Calculated properties

rhombohedral Bi1 Br1 Ca2 in R-3m
functional: PET-MAD-S 1.6 (machine-learned potential)
volume per atom: 32.6 Å³ per atom

TaTiN in P4/nmm
functional: LDA
volume per atom: 12.0 Å³ per atom

tetragonal Br1 La1 O1 in P4/nmm, under 1.5 GPa
functional: optB88-vdW
volume per atom: 21.2 Å³ per atom
experiment: Br1 La1 O1 (P4/nmm) at ambient pressure: volume 21.07 Å³/atom (diffraction)

Au in Fm-3m, +1.5% biaxial strain in the (111) plane
functional: r²SCAN+rVV10
volume per atom: 17.5 Å³ per atom
experiment: unstrained Au (Fm-3m): volume 16.88 Å³/atom (293 K, diffraction)

tetragonal Ag1 Ga1 Zr4 in I422, uniaxially strained by -0.8% along [100]
functional: HISS
volume per atom: 20.8 Å³ per atom

trigonal La1 Mg1 Ni2 P2 in P-3m1
functional: HSE06
volume per atom: 15.8 Å³ per atom

hexagonal Bi1 P1 Sc2 in P6_3/mmc, biaxially strained by +0.5% in the (11-20) plane
functional: HISS
volume per atom: 22.7 Å³ per atom

delta-AuSn in P6_3/mmc
functional: r2SCAN
volume per atom: 23.0 Å³ per atom
experiment: volume 22.35 Å³/atom (diffraction)

tetragonal In2 Ir2 Sr1 in I4/mmm
functional: LDA
volume per atom: 21.7 Å³ per atom

rhombohedral Cs2 O8 Se2 Sr1 in R-3m
functional: HSE06
volume per atom: 18.3 Å³ per atom

tetragonal Mg2 N4 Si1 Sn1 in I-42m, uniaxially strained by -3% along [100]
functional: r2SCAN
volume per atom: 12.0 Å³ per atom

SrMgCuGa in R3m
functional: r²SCAN+SOC
volume per atom: 24.4 Å³ per atom

2H delafossite CuAlO2
functional: WC
volume per atom: 10.0 Å³ per atom
experiment: volume 9.99 Å³/atom (diffraction)

tetragonal Au1 O2 Y2 in I4/mmm
functional: r2SCAN
volume per atom: 17.8 Å³ per atom

CdHgZn2TeSe3 in Cm
functional: HSE06
volume per atom: 27.5 Å³ per atom

orthorhombic C3 Hf1 Ta1 W1 in Imm2
functional: PBEsol
volume per atom: 11.0 Å³ per atom